DFT results

1. Mo2Se3Te (P3m1), +2.4% biaxial strain in the (0001) plane: PET-OMAD-S+D3(BJ) (machine-learned potential) atomic volume 20.3 Å^3/atom
2. TiP-type HfP: MACE-MPA-0 (machine-learned potential) atomic volume 17.9 Å^3/atom
3. CdHgS2 (P3m1), -2% uniaxial deformation along [0001]: PBEsol atomic volume 25.0 Å^3/atom
4. Y2Ni8GaAl (Cmmm), +0.5% biaxial strain in the (010) plane: PET-OMat-S (machine-learned potential) atomic volume 14.2 Å^3/atom
5. MoSn2 (P6222): SevenNet-l3i5 (machine-learned potential) (remark: doubtful: it relaxed to a cell whose proportions differ from the given one's by over 8%) atomic volume 20.1 Å^3/atom
6. H2NbBiO6 (R-3): SevenNet-l3i5 (machine-learned potential) atomic volume 10.0 Å^3/atom
7. CsAlSe2 (Fd-3m): PBEsol atomic volume 38.2 Å^3/atom
8. half-Heusler TiNiSi, +1.6% uniaxial deformation along [111]: PET-MAD-S 1.6 (machine-learned potential) atomic volume 14.2 Å^3/atom [measured: unstrained TiNiSi (Pnma): volume 13.19 Å³/atom (diffraction)]
9. PdAuSn8 (C222), -0.8% uniaxial deformation along [010]: PBEsol atomic volume 24.1 Å^3/atom
10. TaNb3N4 (Fmm2): r2SCAN atomic volume 10.8 Å^3/atom
11. TaWCo6 (Fm-3m): r2SCAN atomic volume 11.5 Å^3/atom
12. 2H-CuScO2: PBEsol atomic volume 12.6 Å^3/atom [measured: volume 12.78 Å³/atom (11 K, diffraction)]
13. SeS2 (C2), -2% biaxial strain in the (010) plane: r2SCAN+rVV10 atomic volume 25.0 Å^3/atom
14. La2YAl3O9 (P4/mmm), (001)-plane biaxial strain: -0.75%: r2SCAN atomic volume 10.5 Å^3/atom
15. TaCu (Pm-3m): vdW-DF2 atomic volume 16.0 Å^3/atom
16. zinc-blende MoN: PBE+D3(BJ) atomic volume 12.3 Å^3/atom [measured: MoN (P63mc): volume 10.01 Å³/atom (diffraction)]
17. TiSiO4 (F-43m), (001)-plane biaxial strain: +1.5%: PBEsol atomic volume 20.9 Å^3/atom
18. Mo3WSi8 (Immm), (010)-plane biaxial strain: +1.5%: r2SCAN atomic volume 13.7 Å^3/atom
19. SiO2 (Cc), -1.2% uniaxial deformation along [010]: non-SCC DFTB (tight binding) atomic volume 14.1 Å^3/atom [measured: unstrained SiO2 (Cc): volume 14.74 Å³/atom (diffraction)]
20. Hg2SSe (R3m): PBEsol atomic volume 27.2 Å^3/atom
21. CuInSe2 (Amm2): PBE atomic volume 25.5 Å^3/atom [measured: CuInSe2 (I-42d): volume 24.30 Å³/atom (293 K, diffraction)]
22. L12 NbRu3 (Pm-3m): PBE atomic volume 14.7 Å^3/atom
23. Cd3SSe2 (P-3m1), at 3 GPa: MACE-MPA-0 (machine-learned potential) atomic volume 21.8 Å^3/atom
24. Ca2CdNiO6 (P4/mmm): PBEsol atomic volume 12.3 Å^3/atom